| Compound | Symmetry | Case | Method | Remark | Result | expt. |
|---|---|---|---|---|---|---|
| orthorhombic AuIn4 | #68 | (010) in-plane biaxial strain of +1% | PBEsol | - | V/N 24.2 Å^3/atom | - |
| trigonal Zn2SeTe | #156 | (11-20) in-plane biaxial strain of -1.5% | PBE+D3 | without LO-TO splitting | top zone-centre optical mode 223 1/cm | - |
| defect chalcopyrite ZnGa2S4 | - | (001) in-plane biaxial strain of -1% | PBE | - | hole effective mass (harmonic mean over directions) 0.455 m0; strain energy E_s 1.023 meV per atom; average in-plane stress (tensile positive) -0.695 GPa | - |
| rutile NbO2 | - | - | LDA | - | V/N 11.5 Å^3/atom | NbO2 (I41/a): volume 11.69 Å³/atom (diffraction) |
| hexagonal ScB2As3 | #187 | - | PBE+D3(BJ) | - | formation enthalpy 0.11 eV per atom | - |
| cubic TlO4Cl | #216 | (001) in-plane biaxial strain of -1.5% | PET-OMAD-S (machine-learned potential) | - | V/N 17.8 Å^3/atom | unstrained TlO4Cl (F-43m): volume 18.36 Å³/atom (diffraction) |
| orthorhombic SnO | #36 | under an applied pressure of 0.5 GPa | LDA | - | conduction-band effective mass 0.26 m0 | - |
| Y3Se4 | - | sheet | WC | - | DOS within ~0.2 eV of E_F 0.249 states/eV per atom | - |
| hexagonal InFeO3 | #194 | +1.8% [0001]/[11-20] shear strain | PET-OMat-S (machine-learned potential) | - | strain energy E_s 0.975 meV per atom; stress in shear 1.421 GPa | - |
| tetragonal BeSO4 | #82 | - | LAK | doubtful | hole effective mass (harmonic mean over directions) 4.177 m0 | - |
| rhombohedral CaCN2 | #166 | - | PBEsol | - | theoretical band gap 3.53 eV | - |
| trigonal CdMgTe2 | #156 | - | PBE+D3(BJ) | - | V/N 33.6 Å^3/atom | - |
| orthorhombic Ga4PAs2Sb | #38 | under uniaxial strain of +1% in the [010] direction | GFN1-xTB (tight binding) | - | strain energy E_s 0.608 meV per atom; uniaxial tensile stress (negative in compression) 0.774 GPa | - |
| Pt5SbPb | P4/mmm | - | vdW-DF-cx | - | DOS within ~0.2 eV of E_F 0.658 states/eV per atom | - |
| fcc Nb | - | - | SevenNet-0 (machine-learned potential) | - | V/N 18.9 Å^3/atom | Nb (Im-3m): volume 18.07 Å³/atom (diffraction) |
| PtRu2Ni | P-6m2 | - | PET-OMat-S (machine-learned potential) | - | frequency of the lowest Γ-point optical mode (negative values denote imaginary frequencies) 95.93 1/cm | - |
| orthorhombic VW | #65 | (001) in-plane biaxial strain of -4.5% | PBE | - | DOS within ~0.2 eV of E_F 0.790 states/eV per atom; mean Fermi velocity ⟨v_F⟩ 5.548 10⁵ m/s; strain energy E_s 75.95 meV per atom; average in-plane stress (tensile positive) -19.89 GPa | - |
| tetragonal Co11ZnO16 | #115 | - | PBE+U | - | formation enthalpy -1.43 eV per atom | - |
| 4H-Cu | - | - | LDA | doubtful | DOS within ~0.2 eV of E_F 0.298 states/eV per atom | - |
| monoclinic Ti6GaAl5 | #12 | - | r²SCAN | doubtful: it includes the strain energy of another functional's geometry | formation enthalpy -0.47 eV per atom | - |
| rhombohedral MgZnZr2O6 | #146 | - | PBEsol | - | V/N 11.5 Å^3/atom | - |
| cubic CdSc2O4 | #227 | - | PBE | - | calculated density 4.710 g/cm3; avg. NN distance r_NN 2.149 Å; lattice constant a 9.090 Å; avg. NN distance at the Sc site (6 neighbors) 2.138 Å | - |
| Ge2Si5C5 | P3m1 | at 1 GPa | GFN1-xTB (tight binding) | doubtful: it relaxed to a cell whose proportions differ from the given one's by over 8% | V/N 13.6 Å^3/atom | - |
| cubic MoIrSi | #216 | - | MACE-MPA-0 (machine-learned potential) | - | V/N 16.8 Å^3/atom | - |
| In5P2As2Sb | R3m | - | revPBE | - | theoretical band gap 0.00 eV | - |
| rhombohedral AgNa3O2 | #166 | - | MACE-MPA-0 (machine-learned potential) | without LO-TO splitting | top zone-centre optical mode 468 1/cm | - |
| HfSnO4 | F-43m | - | HSE06@PBE | - | theoretical band gap 5.45 eV | - |
| tetragonal InGaN2 | #115 | - | LDA | - | V/N 13.0 Å^3/atom | - |
| orthorhombic HfZrTi2S8 | #25 | - | PBEsol | doubtful | DOS within ~0.4 eV of E_F 0.485 states/eV per atom; spin polarisation near the Fermi level 15.55 % | - |
| tetragonal HfNi2Si2 | #139 | under uniaxial strain of +2% in the [001] direction | RPBE | - | V/N 14.0 Å^3/atom | - |
| cubic inverse perovskite Ba3NSb | - | - | LDA | - | frequency of the lowest Γ-point optical mode (negative values denote imaginary frequencies) -196.1 1/cm | - |
| tetragonal Co2PtPd | #99 | (110) in-plane biaxial strain of -2.4% | PBE | - | DOS within ~0.4 eV of E_F 1.227 states/eV per atom; spin polarisation near the Fermi level -66.86 %; max. atomic spin moment m_s 1.940 Bohr magnetons; average in-plane stress (tensile positive) -7.180 GPa | - |